Calculated properties

1. Sn3Ir2Ni (P-6m2): DFT (r2SCAN) net spin moment 0.00 μ_B/atom
2. Mo2VBa2KO9 (P-3m1): SCAN maximum on-site magnetic moment 1.45 μB, magnetisation μ_0M 0.00 T, unsigned degree of spin polarisation at E_F 0.00 %, energy by which FM order is favored over the best competing order -22 meV per magnetic atom
3. ZnFe2 (Immm), (001) slab: DFT (r2SCAN) surface formation energy 1.78 J m-2
4. SnGaInZnO6 (R3): hybrid DFT (HSE06) formation enthalpy -1.64 eV atom⁻¹
5. Rh2Fe3 (R-3m): DFT (r2SCAN) net spin moment 2.25 μ_B/atom [experimental value: Fe0.6Rh0.4 (alloy): saturation moment per atom = 2.26 μB (0 K)]
6. InGe3Te (P3m1): r²SCAN+rVV10 density ρ 5.52 g/cm3, ΔE vs. competing phases 111 meV atom⁻¹, cohesive energy (E_coh) 3.53 eV atom⁻¹
7. TiKSiO4F (Pna2_1): DFT (r2SCAN) net spin moment 0.00 μ_B/atom
8. ScAl7N8 (Cm): DFT (r2SCAN) electronic dielectric permittivity ε_el (r2SCAN meta-GGA) 4.52
9. Pt2Co5 (C2/m): DFT (r2SCAN) net spin moment 1.47 μ_B/atom
10. ZnAlAsSe (R3m): DD-r²SCANH with spin-orbit coupling computed band gap 2.69 eV
11. zirconium diboride (I4_1/amd): DFT (r2SCAN) shear modulus 224 GPa, E-modulus 515 GPa [experimental value: ZrB2 (P6/mmm): shear modulus = 225 GPa (298 K, common value for TiB2, ZrB2 and HfB2), Young's modulus = 500 GPa (ceramic, 298 K)]
12. Be6Si4CO12 (I-43m): DFT (r2SCAN) bulk modulus K 197 GPa
13. AlMo(BO3)2 (R-3), temperature: 300, mass of: Al, mass: 96.0: Boltzmann equation in r²SCAN+U, with Al's mass set to 96 (remark: without scattering by spins) average lattice thermal conductivity at 300 K (BTE, r2SCAN+U) with the atomic mass of one element changed 27.56 W/mK, lattice thermal conductivity along the most conductive direction at 300 K from the Boltzmann transport equation (r2SCAN+U, atomic mass of one element changed) 29.48 W/mK, minimum over directions of the lattice thermal conductivity κ_l at 300 K from r2SCAN+U Boltzmann transport with mass substitution on one element 23.71 W/mK, ratio of highest to lowest directional lattice thermal conductivity at 300 K from the Boltzmann transport equation with r2SCAN+U and a modified atomic mass for one element 1.24, average isotopically pure lattice thermal conductivity at 300 K (BTE, r2SCAN+U, atomic mass of one element modified) 28.37 W/mK, a-axis lattice thermal conductivity at 300 K (BTE, r2SCAN+U, atomic mass of one element modified) 29.48 W/mK
14. HfKTe2 (R-3m): DFT (r2SCAN) shear modulus 23 GPa, E-modulus 58 GPa
15. ZnCu2Ge5P8 (C2), temperature: 300: r²SCAN+rVV10 lattice thermal conductivity κ_L in the c direction at 300 K from the phonon BTE with the r2SCAN functional 37.41 W/mK, isotope effect P = κ_pure/κ_nat − 1 on the lattice thermal conductivity at 300 K in vdW-corrected r2SCAN 8.9 %
16. In2Bi2Te5 (P-3m1): rev-vdW-DF2 volume 35.7 Å^3/atom
17. La4O2NTe2F (C222), gap: HSE06, wavelength: 193, period: 100, width: 30, height: 150: Meep, on r²SCAN with the gap of HSE06 wire-grid polarizer extinction ratio at 193 nm 27.5 dB, pass-axis transmittance of the wire grid at 193 nm 28 %
18. Cs6O (I4/mmm): r²SCAN, for the best-conducting or the mean polarisation lowest plasmon resonance energy (max-conductivity or avg. polarization) 2.31 eV
19. Ga4CdAs2Se4 (C222), (031) slab: r²SCAN+rVV10 surface formation energy 0.66 J m-2
20. orthorhombic barium orthosilicate, (210) slab: DFT (r2SCAN) surface formation energy 0.81 J m-2
21. Ni3TiH (Pm-3m): DFT (r2SCAN) formation enthalpy -0.22 eV atom⁻¹
22. CsYHf2Te6 (Cmc21), temperature: 900, bands: hse06, carriers: holes, doping: 19: AMSET without the carriers' screening of phonons (r²SCAN's bands fitted to HSE06's, with spin-orbit coupling) μ_h (AMSET, 900 K) 20 cm² V⁻¹ s⁻¹, μ_h (AMSET, 900 K, second-best axis) 30 cm² V⁻¹ s⁻¹, POP share of the total hole scattering rate at 900 K (pure crystal) 98 %, Fröhlich scattering rate for holes in the pristine material at 900 K 309.1 per ps, AMSET-calculated mobility at 900 K for a hole concentration of 10¹⁹ cm⁻³ 19 cm² V⁻¹ s⁻¹, AMSET-predicted p-type electrical conductivity at a carrier density of 10¹⁹ cm⁻³ and T = 900 K 34 S/cm
23. Ni2MgO4 (I4_1/amd): r²SCAN+U net spin moment 0.29 μ_B/atom
24. Cd3Sb2O8 (I41/a), (112) surface: DFT (r2SCAN) surface formation energy 1.08 J m-2
25. InBeHgAgTe4 (I-4): DFT (r2SCAN) bulk modulus K 45 GPa
26. nine-layer rhombohedral barium ruthenate: DFT (r2SCAN) volume 13.8 Å^3/atom [experimental value: volume = 13.78 Å³/atom (diffraction)]
27. KGdS2 (R-3m): hybrid DFT (HSE06) computed E_g^dir 3.31 eV, density ρ 4.06 g/cm3, ΔE vs. competing phases -190 meV atom⁻¹ [experimental value: KGdS2 (R-3m): band gap = 3.76 eV (doped, band edge in photoluminescence excitation)]
28. FeYLiH6 (F-43m): DFT (r2SCAN) computed band gap 2.16 eV
29. Ta2MoO8 (Cmm2): r²SCAN+rVV10 density ρ 7.52 g/cm3, ΔE vs. competing phases 4 meV atom⁻¹, cohesive energy (E_coh) 6.88 eV atom⁻¹
30. Ag6GeO8S (I4_1/amd): DFT (r2SCAN) bulk modulus K 80 GPa
31. SnPdLi2 (F-43m), (331) slab: DFT (r2SCAN) surface formation energy 0.87 J m-2
32. ordered AgInTe1.5S0.5 (C2): r²SCAN+rVV10 with independent particles and HSE06's gap, where absorption reaches 1 per μm photon energy at which the absorption coefficient reaches 1 μm⁻¹ 1.18 eV